Q: What does r²SCAN give for monoclinic Sb2RuFeO6 (space group No. 8)?
A: The net spin moment is 0.6 μ_B/atom.

Q: What does LDA give for C15 TaCo2 (space group Fd-3m)?
A: The net spin moment is 0.1 μ_B/atom.

Task: estimate the optB88-vdW result for rhombohedral SrVF6 (space group No. 166) (alternating spin-up and spin-down (10-10) planes).
Answer: net spin moment 0.0 μ_B/atom

Q: What does HSE give for cubic Mn2CoSi (space group No. 216) (with the lattice vectors of Mn2CoZn) (remark: doubtful: the cells may be in different spin or electronic states, so their differences needn't come from the stated change)?
A: The net spin moment is 0.6 μ_B/atom.

Task: estimate the GGA-PBEsol result for tetragonal SmLuSi (space group No. 139).
Answer: net spin moment 2.0 μ_B/atom

Task: estimate the MS-PBEl result for hexagonal Nb2CrB6 (space group No. 191).
Answer: net spin moment 0.2 μ_B/atom

Q: What does r²SCAN give for Mn2Pd4InBi (space group R-3m)?
A: The net spin moment is 1.1 μ_B/atom.

Task: estimate the HSE result for orthorhombic Sr3LaRuZnO8 (space group No. 38) (-1.6% biaxial strain parallel to (100)).
Answer: net spin moment 0.2 μ_B/atom

Task: estimate the BEEF-vdW result for Ba2MnO4 (space group I4/mmm).
Answer: net spin moment 0.0 μ_B/atom

Task: estimate the LDA+U result for Fe2Mg2OTe3 (space group P-4m2) (spins up-down-up-down).
Answer: net spin moment 0.0 μ_B/atom

Task: estimate the PBEsol+SOC result for Mn3Pt (space group Pm-3n) (remark: not the ground state).
Answer: net spin moment 2.5 μ_B/atom

Q: What does AM05 give for cubic MoF3 (space group No. 221)?
A: The net spin moment is 0.7 μ_B/atom.

Q: What does HSE12s give for orthorhombic Ti2Cu3Al (space group No. 65) (remark: doubtful: it relaxed to a cell whose proportions differ from the given one's by over 8%)?
A: The net spin moment is 0.5 μ_B/atom.

Q: What does HSE give for hexagonal MnTe2 (space group No. 186) (with the lattice vectors of TiTe2)?
A: The net spin moment is 1.0 μ_B/atom.

Q: What does r²SCAN give for rhombohedral Fe3Co2Al3 (space group No. 160) (3 GPa) (remark: doubtful)?
A: The net spin moment is 0.5 μ_B/atom.

Task: estimate the r2SCAN+rVV10 result for trigonal W2VSnTe8 (space group No. 156).
Answer: net spin moment 0.1 μ_B/atom

Q: What does r²SCAN give for gamma′-TiCo3 (+1.5% uniaxial deformation along [111], cell otherwise fixed) (remark: doubtful)?
A: The net spin moment is 0.7 μ_B/atom.

Task: estimate the r²SCAN result for FeMnCo2Pt8 (space group P-31m).
Answer: net spin moment 1.2 μ_B/atom

In the lab, unstrained MnCo2Si (L2_1 full Heusler, Fm-3m) shows a saturation moment per atom of 1.268 μB (4 K, neutron diffraction).
Task: estimate the GGA-PBEsol result for full-Heusler MnCo2Si ((001)-plane biaxial strain: +2.4%, cell clamped out of plane).
Answer: net spin moment 1.2 μ_B/atom

Q: What does rev-vdW-DF2 give for Ta2VSnSe8 (space group P3m1) (-3% uniaxial strain along [11-20])?
A: The net spin moment is 0.1 μ_B/atom.

Q: What does WC give for PbCuF4 (space group C2/m) (remark: doubtful: a missing or small moment may come from starting with too little spin, or none)?
A: The net spin moment is 0.0 μ_B/atom.

As measured, CrAs (zincblende, F-43m) has a saturation moment per atom of 1.5 μB (film, 300 K, epitaxial on GaAs(001), field in plane, SQUID magnetometry).
Task: estimate the GGA-PBEsol result for tetragonal CrAs (space group No. 109) (with the lattice vectors of VAs).
Answer: net spin moment 0.5 μ_B/atom

Q: What does LDA give for TiVO4 (space group C2/m)?
A: The net spin moment is 0.2 μ_B/atom.

Q: What does PBEsol+SOC give for rhombohedral Fe3NiS6 (space group No. 148)?
A: The net spin moment is 0.3 μ_B/atom.